Crystal	Symmetry	Case	measured	Theory	Remark	Result
KH3Cl4	R3m	-	-	r2SCAN+rVV10	-	magnetic moment 0.0 μ_B/atom
Cs3RhClF5	Cm	temperature: 300	-	PET-MAD, anharmonic (SCPH), on a structure that the potential relaxed and DFT didn't	-	minimum static SCPH frequency in the supercell at 300 K with a machine-learning interatomic potential 17 cm⁻¹; SCPH static frequency of the lowest cell-doubling phonon at 300 K with an MLIP 17 cm⁻¹; lowest static optical phonon frequency at Γ, if that mode is polar (SCPH, ML potential, 300 K) 48 cm⁻¹; σ^A (300 K, SCPH, MLIP, incl. zero-point motion) 0.26; vibrational free energy F_vib at T = 300 K (SCPH, ML potential) -27.5 meV per atom; SCPH stabilisation temperature with a machine-learned force field 0.0 K
scheelite-type ZnCaF4	-	-	volume 13.00 Å³/atom (diffraction)	r2SCAN+rVV10	-	mean atomic volume 12 A^3/atom
LiNaS	P4/nmm	temperature: 300, carriers: holes, doping: 19	-	derived from HSE06 and from r2SCAN's bands with HSE06's correction to the gap (with spin-orbit coupling)	-	calculated energy gap including spin-orbit interaction 4.17 eV
V2CaO6	I4/mmm	-	V2CaO6 (C2/m): highest zone-centre phonon 958 cm⁻¹ (powder, Raman spectroscopy)	r2SCAN	without LO-TO splitting	highest-frequency Γ mode without LO–TO splitting 1147 cm⁻¹
RhMnGe	Pnma	-	-	r2SCAN	-	E_f -0.5 eV/atom
Rb3AgO	Pm-3m	-	-	HSE06	-	calculated smallest direct band-gap energy E_g,dir 1.08 eV; mass density 3.55 g/cc; energy relative to the most stable decomposition products 66 meV per atom
HgSi2O4	Imma	-	-	PBE	-	mass density 4.54 g/cc; energy relative to the most stable decomposition products 50 meV per atom; cohesive energy (E_coh) 5.45 eV/atom